AlAs2Li3Mo2O14 (space group P-1) / r2SCAN / ΔH_f: -2.2 eV/atom
Al2LaO6Ti (space group P4/mmm) / SevenNet-0 (machine-learned potential) / ΔH_f: -2.8 eV/atom
BaCd3S4 (space group Pm-3m) / MACE-MPA-0 (machine-learned potential) / ΔH_f: -0.7 eV/atom
Nb2Zr (space group I4/mmm) / PET-OMat-S (machine-learned potential) / ΔH_f: 0.0 eV/atom
InAlPSb (space group Pmm2) / PBE / ΔH_f: -0.2 eV/atom
KNbO3 (space group Pm-3m) / optB88-vdW / ΔH_f: -2.9 eV/atom; vs measured: KNbO3 (orthorhombic perovskite, Amm2): formation enthalpy = -1336 kJ/mol, or -2.769 eV/atom (powder, 298 K, oxide melt solution calorimetry with thermochemical cycle)
ordered AlP0.5As0.5 (space group P3m1) / MACE-MPA-0+D3(BJ) (machine-learned potential) / ΔH_f: -0.5 eV/atom
N8Si3Zr3 (space group R3) / PBE / ΔH_f: -1.1 eV/atom
CrN2Zr (space group P-6m2) / PBE / ΔH_f: -0.7 eV/atom
H4RbSc (space group I-4m2) / PBE / ΔH_f: -0.1 eV/atom
Sc3Al2GaN6 (space group C2/m) / LDA (remark: doubtful: it includes the strain energy of another functional's geometry) / ΔH_f: -1.7 eV/atom
Bi5SbSe4Te5 (space group Cm) / PBE (remark: doubtful: it includes the strain energy of another functional's geometry) / ΔH_f: -0.2 eV/atom
ZrPdAuIn (space group P4mm) / PBEsol (remark: doubtful: it includes the strain energy of another functional's geometry) / ΔH_f: -0.5 eV/atom
strontium aluminum tantalate (Sr2AlTaO6) (space group P4/mmm) / MACE-MPA-0 (machine-learned potential) / ΔH_f: -3.2 eV/atom
B6Fe8Mn15 (space group Fm-3m) / PBE / ΔH_f: -0.2 eV/atom
C4GePb4Sn (space group Imm2) / PBEsol / ΔH_f: 1.2 eV/atom
HfNi2Si4Zr (space group Pm) / r2SCAN (remark: doubtful: it includes the strain energy of another functional's geometry) / ΔH_f: -0.6 eV/atom
Al10NbTi (space group P312) / PBEsol / ΔH_f: -0.2 eV/atom
ordered Ge0.9Si0.1 (space group I-4m2) / r2SCAN / ΔH_f: 0.0 eV/atom
Lu2Zn17 (space group R-3m) / WC (remark: doubtful: it includes the strain energy of another functional's geometry) / ΔH_f: -0.2 eV/atom
Hf2S8SiZr (space group Cm) / MACE-MPA-0 (machine-learned potential) / ΔH_f: -1.1 eV/atom
ordered Sn0.5Ge0.5 (space group I-4m2) / PBE (remark: doubtful: it includes the strain energy of another functional's geometry) / ΔH_f: 0.2 eV/atom
O6Si2Sn (space group C2) / LDA / ΔH_f: -2.6 eV/atom
CrO4Os (space group C2/m) / PBE+U / ΔH_f: -1.8 eV/atom